Calculated properties

rhombohedral ordered In$_{0.4}$Ga$_{0.2}$Al$_{0.4}$P [R3m] / DFT-r2SCAN / lattice constant a: 3.988 Å / lattice constant c: 48.97 Å / density: 3.753 g/cm³ / mean distance to the nearest neighbour: 2.398 Å
Ca3GdNiO6 [R-3c] / PBE+U / lattice constant a: 9.363 Å / lattice constant c: 11.19 Å
GeSi2O6 [C2], +1% biaxial strain in the (001) plane / DFT-PBEsol / lattice constant a: 8.754 Å / lattice constant b: 4.980 Å / lattice constant c: 5.493 Å / density: 3.118 g/cm³ / mean distance to the nearest neighbour: 1.639 Å / shortest distance from Ge to its first shell of neighbours: 1.740 Å
orthorhombic TiGe$_2$O$_6$ [C222], at p = 7.5 GPa / DFT-PBEsol / lattice constant a: 5.115 Å / lattice constant b: 9.402 Å / lattice constant c: 6.077 Å / density: 3.285 g/cm³ / mean distance to the nearest neighbour: 1.723 Å / shortest distance from Ti to its first shell of neighbours: 1.771 Å
chalcopyrite CuInSe2 [I-42d], -1% uniaxial strain along [001] / DFT-PBE / lattice constant a: 5.881 Å / lattice constant c: 11.68 Å / density: 5.527 g/cm³ / mean distance to the nearest neighbour: 2.492 Å / shortest distance from Se to its first shell of neighbours: 2.439 Å / longest distance from Se to its first shell of neighbours: 2.652 Å; vs experiment: unstrained CuInSe2 (chalcopyrite, I-42d): a = 5.785, c = 11.57 Å (298 K), density = 5.77 g/cm³
tetragonal Na$_3$Ag$_3$O$_2$I$_2$ [P$\bar{4}$m2] / DFT-PBEsol / lattice constant a: 4.635 Å / lattice constant c: 8.991 Å / density: 5.831 g/cm³ / mean distance to the nearest neighbour: 2.452 Å / shortest distance from Ag to its first shell of neighbours: 2.193 Å / longest distance from Ag to its first shell of neighbours: 2.323 Å
orthorhombic W$_5$Mo$_2$ [Fmmm] / DFT-r2SCAN / lattice constant a: 3.161 Å / lattice constant b: 4.479 Å / lattice constant c: 31.32 Å / density: 16.65 g/cm³ / mean distance to the nearest neighbour: 2.736 Å / shortest distance from W to its first shell of neighbours: 2.734 Å
Cd7ZnSe8 [P3m1] / DFT-r2SCAN / lattice constant a: 4.294 Å / lattice constant c: 28.20 Å / density: 5.472 g/cm³ / mean distance to the nearest neighbour: 2.618 Å
rhombohedral NaAuBr$_2$ [R$\bar{3}$m], at p = 0.5 GPa / DFT-r2SCAN / lattice constant a: 4.225 Å / density: 6.361 g/cm³ / mean distance to the nearest neighbour: 2.903 Å / shortest distance from Na to its first shell of neighbours: 2.952 Å / longest distance from Na to its first shell of neighbours: 2.952 Å / change in volume: -1.452 %
AuBi3 [P4/mmm], at 4 GPa / DFT-PBEsol / lattice constant a: 3.083 Å / lattice constant c: 11.92 Å / density: 12.07 g/cm³ / mean distance to the nearest neighbour: 2.821 Å / shortest distance from Bi to its first shell of neighbours: 2.734 Å / longest distance from Bi to its first shell of neighbours: 3.228 Å
orthorhombic MgMn$_4$Ge [Pmc2$_1$] / DFT-PBE / lattice constant a: 3.977 Å / lattice constant b: 7.818 Å / lattice constant c: 5.315 Å
hexagonal ScAl$_3$C$_3$ [P6$_3$/mmc], (0001) plane strained biaxially by +2.25% / DFT-r2SCAN / lattice constant a: 3.422 Å / lattice constant c: 16.57 Å / density: 3.202 g/cm³ / mean distance to the nearest neighbour: 2.083 Å / shortest distance from C to its first shell of neighbours: 1.975 Å / longest distance from C to its first shell of neighbours: 2.094 Å; vs experiment: unstrained ScAl3C3 (P63/mmc): a = 3.355, c = 16.776 Å
orthorhombic W$_2$MoO$_9$ [Cmmm] / DFT-PBEsol / lattice constant a: 7.407 Å / lattice constant b: 12.80 Å / lattice constant c: 3.803 Å / density: 5.598 g/cm³ / mean distance to the nearest neighbour: 1.901 Å
FeB-type TiSi / DFT (LDA) / lattice constant a: 6.408 Å / lattice constant b: 3.594 Å / lattice constant c: 4.929 Å / density: 4.445 g/cm³ / mean distance to the nearest neighbour: 2.450 Å / shortest distance from Si to its first shell of neighbours: 2.377 Å; vs experiment: a = 6.55, b = 3.64, c = 4.99 Å (published cell of synthetic TiSi, on the paper's own axes), density = 4.34 g/cm³ (orthorhombic, printed as specific gravity)
orthorhombic KLaHf$_2$O$_6$ [Amm2], at p = 8 GPa / DFT-PBEsol / lattice constant a: 8.128 Å / lattice constant b: 5.663 Å / lattice constant c: 5.664 Å / density: 8.039 g/cm³ / mean distance to the nearest neighbour: 2.163 Å
orthorhombic PbBiO$_2$Cl [Cmcm] / DFT (LDA) / lattice constant a: 5.547 Å / lattice constant b: 12.04 Å / lattice constant c: 5.509 Å / density: 8.732 g/cm³ / mean distance to the nearest neighbour: 2.448 Å; vs experiment: a = 5.627, b = 12.425, c = 5.575 Å (diffraction, on the paper's own axes), density = 8.16 g/cm³ (perite)